Simulation summary

| compound | space group | theory | result | experiment |
|---|---|---|---|---|
| W5Ta4 | C2/m, #12 | DFT-PBEsol | bulk modulus 269 GPa | - |
| Pb2MgSnTe4 | P2/m | DFT-HSE06 | formation energy per atom -0.53 eV per atom | - |
| hexagonal Li3P | - | DFT-PBEsol | cell volume per atom 14.3 Å³/atom | volume = 14.63 Å³/atom (167 K, diffraction) |
| GaAlO3 | R32, #155 | DD-PBE0 | calculated E_g^dir 7.291 eV | GaAlO3 (alloy, R-3c): band gap = 6.45 eV (film, XPS energy-loss onset) |